Q: What does PBEsol+D3(BJ) give for the (010) surface of In4GaAs3Sb2 [Cm] (4.4 Å film)?
A: The calculated E_g^dir is 1.601 eV.

Q: What does HSE give for the (100) surface of FrK2NbO4 [I-42m] (9.7 Å film)?
A: The calculated E_g^dir is 4.131 eV.

Q: What does GGA-PBEsol give for the (001) surface of Sr4CaO5 [I4/m] (5.1 Å film)?
A: The calculated E_g^dir is 2.338 eV.

Q: What does HSE give for the (11-20) surface plane of Zn3Mg2Se2Te3 [R3m] (slab thickness = 6.4 Å)?
A: The calculated E_g^dir is 2.785 eV.

Q: What does HSE give for the (110) surface plane of BiHgBaNa [F-43m] (slab thickness = 11.3 Å)?
A: The calculated E_g^dir is 1.196 eV.

Q: What does HSE12s give for the (100) surface plane of MgCaGe [P4/nmm] (slab thickness = 13.1 Å)?
A: The calculated E_g^dir is 0.411 eV.

Experimentally, bulk TiSrO3 (cubic perovskite, Pm-3m) has a smallest direct gap of 3.75 eV (Γ-Γ).
Q: What does HSE give for the (10-11) surface plane of TiSrO3 [R-3] (slab thickness = 4.4 Å)?
A: The calculated E_g^dir is 4.811 eV.

Q: What does HSE12s give for the (010) surface of Zr2N2O [C2/m] (6.4 Å film)?
A: The calculated E_g^dir is 2.364 eV.

Task: estimate the GGA-PBEsol result for the (100) surface plane of Zn2AgBO4 [I-42m] (slab thickness = 11.8 Å).
Answer: calculated E_g^dir 0.674 eV

Q: What does HSE give for a thin film exposing the (100) face of Rb2Cs3I5 (t_film ≈ 8 Å, surface ∥ parent {211}_cubic, outermost Cs → K)?
A: The calculated E_g^dir is 3.672 eV.

Experimentally, GaP0.6As0.4 (alloy, F-43m) has a smallest direct gap of 2.16 eV (polycrystal, 1e+17 carriers per cm³, 300 K, electroreflectance).
Task: estimate the HSE result for Ga5P3As2 [Cm].
Answer: calculated E_g^dir 2.074 eV

Task: estimate the WC result for the (010) surface plane of CdMg5S6 [C2/m] (slab thickness = 5.5 Å).
Answer: calculated E_g^dir 0.267 eV

Q: What does DFT-LDA give for a free-standing 2D crystal of BiSbTe3 [P21/m] (2L)?
A: The calculated E_g^dir is 0.509 eV.

Task: estimate the HSE result for the (001) surface plane of beta-PbO2 (slab thickness = 3.4 Å).
Answer: calculated E_g^dir 2.547 eV

Measurements on Cd0.6Mg0.4Te (alloy, F-43m) find a band gap of 2.35 eV (film, 5 K).
Task: estimate the HSE result for the (100) surface plane of Cd3Mg2Te5 [C2] (slab thickness = 5.1 Å).
Answer: calculated E_g^dir 2.363 eV

Task: estimate the HSE06+D3 result for a free-standing 2D crystal of WSTe [Pm] (1 monolayer).
Answer: calculated E_g^dir 1.813 eV and hole effective mass (harmonic mean over directions) 0.407 m₀

Task: estimate the r²SCAN+rVV10 result for the (110) surface of CdSbO2Cl [P21/m] (9.9 Å film).
Answer: calculated E_g^dir 3.017 eV

In experiments on bulk ZnCd2Se3 (alloy, P63mc), the band gap is 1.99 eV (295 K, photoluminescence).
Task: estimate the HSE result for the (11-20) surface plane of ZnCd2Se3 [P3m1] (slab thickness = 8.4 Å).
Answer: calculated E_g^dir 2.385 eV

Q: What does r²SCAN+D3(BJ) give for a free-standing 2D crystal of LaI3 [Cmcm] (1 monolayer)?
A: The calculated E_g^dir is 2.542 eV.

Task: estimate the HSE result for the (001) surface plane of InNaSi2O6 [C2/c] (slab thickness = 7.7 Å).
Answer: calculated E_g^dir 2.798 eV

Q: What does r²SCAN give for a sheet of CaGe2As2 [R-3m] (1 layer)?
A: The calculated E_g^dir is 1.332 eV.

Task: estimate the SCAN+rVV10 result for the (010) surface plane of Ga3InPSb3 [P1] (slab thickness = 10.7 Å).
Answer: calculated E_g^dir 0.688 eV

Task: estimate the GGA-PBEsol result for the (010) surface plane of GaBiO3 [Pmc21] (slab thickness = 11.8 Å).
Answer: calculated E_g^dir 1.979 eV

As measured, bulk CaSiN2 (orthorhombic, Pbca) has an optical gap of 4.16 eV (approximate value, diffuse reflection spectrum).
Task: estimate the HSEsol result for the (110) surface of CaSiN2 [I-42d] (3.7 Å film).
Answer: calculated E_g^dir 3.291 eV